Simulation summary

- TiVSi₄ in No. 38, -3% uniaxial deformation along [001]: DFT-PBEsol DOS near E_F (about ±0.2 eV) 0.522 states/eV per atom
- Hf₃TiSSe₇, ultrathin sheet, in-plane ε_xx = ε_yy = +1%: DFT-PBEsol ΔE vs. the undeformed cell 1.975 meV per atom, mean in-plane 2D stress (positive = tensile) 0.833 N/m
- Mo₃Fe₃Ge₂ in No. 47, -3% uniaxial deformation along [100]: DFT-PBE net magnetization 0.7 μ_B/atom
- Tl2Ba2CuO6 in Cmce, -1.6% biaxial strain in the (001) plane: DFT-PBE cell length a 5.425 angstrom, lattice constant b 23.46 angstrom, unit cell dimension c 5.656 angstrom, density ρ 7.776 g/cm^3, ⟨d_NN⟩ 2.149 angstrom, shortest center-to-vertex distance in the Tl coordination polyhedron 2.029 angstrom; vs experiment: Tl2Ba2CuO6 (Cmce): a = 5.465, b = 23.246, c = 5.497 Å (diffraction, on the paper's own axes); unstrained Tl2Ba2CuO6 (I4/mmm): density = 8.06 g/cm³
- V3Re in P4/mmm: DFT-r2SCAN calculated energy band gap 0.0 eV; vs experiment: V3Re (A15, Pm-3n): band gap = 0 eV (a metal, no gap)
- molybdenum monocarbide in No. 194, constrained to the MoN lattice: r2SCAN+rVV10 DOS near E_F (about ±0.2 eV) 0.337 states/eV per atom, mean carrier speed at the Fermi energy 3.779 10⁵ m/s
- MnFe2PdNi8 in P4mm: PET-OMat-S (machine-learned potential) enthalpy of formation -0.1 eV atom⁻¹
- MgCuP in No. 62, (100) in-plane biaxial strain of +1%: DFT-PBEsol lowest q = 0 optical phonon frequency ν_opt (minus sign if imaginary) 65.74 1/cm
- Ta2Ru3Co3 in Pmmm, +4.5% shear strain between [010] and [100]: DFT-PBE DOS near E_F (about ±0.2 eV) 1.096 states/eV per atom, ΔE vs. the undeformed cell 14.65 meV per atom, shear stress 7.762 GPa
- Zr3SiO8 in Amm2, on the lattice of Zr3TiO8: DFT-HSE06 calculated energy band gap 4.8 eV
- shandite-type Ni3Pb2Se2 in R-3m, +1.5% biaxial strain in the (10-10) plane: MACE-MPA-0 (machine-learned potential) ΔE vs. the undeformed cell 1.918 meV per atom, mean in-plane stress (negative in compression) 1.043 GPa
- GdMn2AlAs in I4mm: SevenNet-0 (machine-learned potential) lowest q = 0 optical phonon frequency ν_opt (minus sign if imaginary) 105.7 1/cm
- PtAgIr₃ in No. 160: DFT (LDA) calculated energy band gap 0.0 eV
- ferroelectric LiNbO3 in R3c: HSE06@PBE calculated energy band gap 5.5 eV; vs experiment: band gap = 3.76 eV (powder, diffuse reflectance)
- 1T-TaSe2 in P-3m1: rev-vdW-DF2 density ρ 8.596 g/cm^3, ⟨d_NN⟩ 2.606 angstrom, cell length a 3.470 angstrom, unit cell dimension c 6.278 angstrom, ⟨d⟩ from the Ta site to its 6 NNs 2.606 angstrom; vs experiment: density = 8.569 g/cm³ (1T), a = 3.477, c = 6.272 Å (1T)
- Li2ScSbS4 in C2/m: MACE-MPA-0 (machine-learned potential) enthalpy of formation -1.2 eV atom⁻¹
- MnFePd₃Ni₃ in No. 115: SCAN DOS near E_F (about ±0.2 eV) 0.504 states/eV per atom, spin polarization near the Fermi level -44.62 %, largest local magnetic moment (spin contribution) 3.900 Bohr magnetons
- Cs₂ClBr in No. 123, biaxially strained by +3.6% in the (001) plane, cell otherwise fixed: PET-OMAD-S (machine-learned potential) (remark: without LO-TO splitting) highest-frequency Γ mode without LO–TO splitting 107 1/cm
- Na₂V₂O₃F₂ in No. 12: DFT-r2SCAN largest local magnetic moment (spin contribution) 1.750 Bohr magnetons
- Na3MnCPO7 in P21/m: DFT-PBEsol atomic volume 12 Å^3/atom; vs experiment: volume = 12.04 Å³/atom (diffraction)
- GeSi5 in I-4m2, -1% biaxial strain in the (110) plane: Tersoff (force field) lowest q = 0 optical phonon frequency ν_opt (minus sign if imaginary) 165.9 1/cm
- MnTiO3 in R3c, at 2.5 GPa: DFT-PBE net magnetization 1.0 μ_B/atom
- Hg₂SeS in No. 115, (100) in-plane biaxial strain of -1.2%: Stillinger-Weber (force field) lowest q = 0 optical phonon frequency ν_opt (minus sign if imaginary) 68.89 1/cm
- Lu₂Bi₂AsCl in No. 156: r2SCAN+D3(BJ) cell length a 3.858 angstrom, unit cell dimension c 26.18 angstrom, density ρ 8.640 g/cm^3, ⟨d_NN⟩ 2.929 angstrom
- Ba2ZrSnO6 in P4/mmm, at 10 GPa: rigid-ion Morse (force field) atomic volume 14 Å^3/atom
- PbSrTi₂O₆ in No. 123: revTPSS calculated E_g^dir 2.084 eV
- Ta₃Ir₂Co₆Al in No. 8, at a pressure of 3 GPa: DFT-PBEsol cell length a 8.118 angstrom, lattice constant b 4.934 angstrom, unit cell dimension c 8.176 angstrom, density ρ 14.13 g/cm^3, ⟨d_NN⟩ 2.398 angstrom, shortest center-to-vertex distance in the Ta coordination polyhedron 2.471 angstrom
- Sc₂InPAs₂ in No. 187: SevenNet-l3i5 (machine-learned potential) lowest q = 0 optical phonon frequency ν_opt (minus sign if imaginary) -39.57 1/cm
- Pb3Si in R3m: PET-MAD-S 1.6 (machine-learned potential) lowest q = 0 optical phonon frequency ν_opt (minus sign if imaginary) 24.92 1/cm
- δ′-niobium(III) nitride, (0001) in-plane biaxial strain of -0.8%: DFT-PBE (remark: without LO-TO splitting) highest-frequency Γ mode without LO–TO splitting 648 1/cm
- Mo2SSe2Te in Cm, at 4 GPa: MACE-MPA-0+D3(BJ) (machine-learned potential) atomic volume 19 Å^3/atom
- Hf₂ZrSe₆ in No. 164: DFT (LDA) (remark: doubtful: the gap is so narrow that the bands may be crossed or inverted) calculated energy band gap 0.0 eV